{"compound": "cubic CaRuO3", "space_group": "Pm-3m", "system": "at 2.5 GPa", "method": "DFT-PBE", "computed energy gap [eV]": 0.0, "observed": "CaRuO3 (Pnma) at ambient pressure: band gap 0 eV (a metal, no gap)"}
{"compound": "ordered Ge0.9Si0.1", "space_group": "I-4m2", "system": "shear strain of +1.12% between the [001] and [110] directions", "method": "GFN1-xTB (tight binding)", "computed energy gap [eV]": 0.0}
{"compound": "rhombohedral ZrPbO3", "space_group": "R3m", "method": "HSE06@PBE", "computed energy gap [eV]": 4.2}
{"compound": "SrPbTi2O6", "space_group": "I4mm", "system": "-0.75% uniaxial strain along [001]", "method": "HSE03", "computed energy gap [eV]": 3.0, "observed": "Pb0.5Sr0.5TiO3 (alloy): optical gap 3.55 eV (film)"}
{"compound": "Zn2CdO3", "space_group": "Cm", "system": "+2.25% uniaxial deformation along [100], cell otherwise fixed", "method": "GLLB-SC", "computed energy gap [eV]": 1.5}
{"compound": "PtCdCl6", "space_group": "R-3m", "method": "HSE06@PBE", "computed energy gap [eV]": 3.0}
{"compound": "Na2HgI4", "space_group": "I-4", "system": "on the lattice of Ag2HgI4", "method": "PBE0@PBE", "computed energy gap [eV]": 3.9}
{"compound": "ordered VS1.5Se0.5", "system": "ultrathin sheet", "method": "HSEsol", "remark": "doubtful: the run may have ended in a false, metastable or unconverged electronic or spin state", "computed energy gap [eV]": 1.0}